Ba3SrSn2S8 (C2) was studied in PET-OMat-S (machine-learned potential), where its volume equals 31 Å3/atom.

AlBNP (P3m1) (at 15 gigapascals) was studied in vdW-DF-cx, where its volume equals 11 Å3/atom.

Cu2NiAl3 (P4/mmm) was studied in r2SCAN+rVV10, where its volume equals 12 Å3/atom.

ordered Cd0.2Zn0.8Se0.8Te0.2 (R3m) (at 1.5 gigapascals) was studied in HSE06, where its volume equals 25 Å3/atom.

Within r2SCAN, W2RuAg (Cmmm) is found to have a volume of 15 Å3/atom.

Within LDA, TiPd2In (Fm-3m) is found to have a volume of 16 Å3/atom.

Within PBEsol, ordered Ga0.5Al0.5N (Pmmn) (-1% (100) biaxial strain) is found to have a volume of 9 Å3/atom.

Experimentally, WSCl4 (P-1) at ambient pressure has a volume of 26.27 Å³/atom (diffraction). Within rVV10, WSCl4 (P-1) (at 1 gigapascals) is found to have a volume of 24 Å3/atom.

Within r2SCAN-L, Li2MgH4 (I4/mmm) is found to have a volume of 10 Å3/atom.

TiCu2 (Cmcm) was studied in MACE-MPA-0 (machine-learned potential), where its volume equals 13 Å3/atom.

Within r2SCAN+rVV10, SiTe (Cmc21) is found to have a volume of 29 Å3/atom.

Within AM05, Ba4SbBiO (I4mm) is found to have a volume of 36 Å3/atom.

Ag2Zn2AlGaTe6 (P1) (at 3 GPa) was studied in HSE06, where its volume equals 29 Å3/atom.

As measured, InPS4 (I-4) has a volume of 23.87 Å³/atom (diffraction). Within PET-OMat-S (machine-learned potential), InPS4 (I-4) is found to have a volume of 26 Å3/atom.

Within SevenNet-l3i5 (machine-learned potential), RbIrSe2 (R3m) is found to have a volume of 25 Å3/atom.

Experimentally, PbSe (Fm-3m) has a volume of 28.45 Å³/atom (120 K, diffraction). rock-salt PbSe (Fm-3m) was studied in PET-OMat-S (machine-learned potential), where its volume equals 30 Å3/atom.

ordered Sn0.375Ge0.375Si0.25 (P3m1) was studied in PBEsol, where its volume equals 26 Å3/atom.

Within PBE0, Ga5Al2P3Sb4 (R3m) (at 3 gigapascals) is found to have a volume of 24 Å3/atom.

Within r2SCAN+SOC, NiB2 (P63/mmc) is found to have a volume of 8 Å3/atom.

Within WC, Mg4Pt3AuGa2 (C2) (+1% (001) biaxial strain) is found to have a volume of 18 Å3/atom.

Within SevenNet-0 (machine-learned potential), Sn2AsSe (R-3m) is found to have a volume of 26 Å3/atom.

Within r2SCAN, Ti2Co3NiAl6 (I4mm) (at 3 gigapascals) is found to have a volume of 13 Å3/atom.

Within LDA, ZrTaMo2 (Fm-3m) is found to have a volume of 17 Å3/atom.

As measured, K2GeF6 (P-3m1) has a volume of 14.13 Å³/atom (diffraction). cubic K2GeF6 was studied in PBEsol, where its volume equals 15 Å3/atom.

Within r2SCAN, SrNbP2O8 (C2/m) is found to have a volume of 14 Å3/atom.

Within r2SCAN, Mg6ZnO7 (I4/mmm) (+0.8% (110) biaxial strain) is found to have a volume of 9 Å3/atom.

As measured, TiS3 (P21/m) has a volume of 18.12 Å³/atom (293 K, diffraction). Within PET-MAD-S 1.6+D3(BJ) (machine-learned potential), TiS3 (Cmcm) is found to have a volume of 19 Å3/atom.

As measured, SiO2 (C2221) has a volume of 15.08 Å³/atom (diffraction). Within non-SCC DFTB (tight binding), orthorhombic tridymite (SiO2) (C2221) is found to have a volume of 14 Å3/atom.

Within r2SCAN, TlHI2 (I4/mcm) is found to have a volume of 34 Å3/atom.

V3Cu2 (I4/mmm) (at 6 gigapascals) was studied in PBEsol, where its volume equals 12 Å3/atom.

ordered InAs0.25P0.75 (Cm) was studied in GFN1-xTB (tight binding), where its volume equals 27 Å3/atom.

Within MS-PBEl, Zn6S4SeTe (P3m1) is found to have a volume of 22 Å3/atom.